Sr2TiO3F2 [P4/nmm] / HSE / calculated band gap E$_g$: 3.94 eV [experimental value: band gap 3.36 eV (powder, 295 K, diffuse reflectance)]
C11H20N2O3 [P1], at 4 GPa / r2SCAN+D3(BJ) / cell length a: 5.533 Å / unit-cell parameter b: 6.736 Å / unit-cell edge length c: 7.095 Å / density: 1.528 g/cm^3 / average nearest-neighbor distance: 1.124 Å / minimum distance from H to its nearest neighbors: 1.065 Å [experimental value: C11H20N2O3 (P1): a = 6.006, b = 6.878, c = 7.972 Å (single crystal, 298 K, single-crystal X-ray diffraction, on the paper's own axes)]
Cs2AgCuTe2 [P-6m2] / AM05 / volume per atom: 34.6 Å³/atom
SrAl$_2$ZrO$_6$ [P4/mmm] / AM05 / calculated direct band gap: 2.320 eV
NbW3S3Se5 [P3m1], +2% biaxial strain in the (0001) plane / r2SCAN+D3(BJ) / cell length a: 3.357 Å / unit-cell edge length c: 25.19 Å / density: 7.669 g/cm^3 / average nearest-neighbor distance: 2.509 Å / minimum distance from Se to its nearest neighbors: 2.540 Å / maximum first-shell Se–neighbour separation r$_{max}$: 2.552 Å
La$_2$SnBr$_2$ [R-3m], -1% (0001) biaxial strain / HSE06+D3 / calculated direct band gap: 0.752 eV / strain energy per atom: 1.562 meV atom⁻¹ / mean in-plane normal stress in the tension-positive convention: -0.680 GPa
Li$_3$BiSe$_4$ [I4/mmm] / HSE / DOS near E$_F$ (about ±0.2 eV): 0.531 states/eV per atom
Na$_4$LiI$_5$ [R-3m] / GGA-PBEsol (remark: doubtful) / hole effective mass (harmonic mean over directions): 0.816 m₀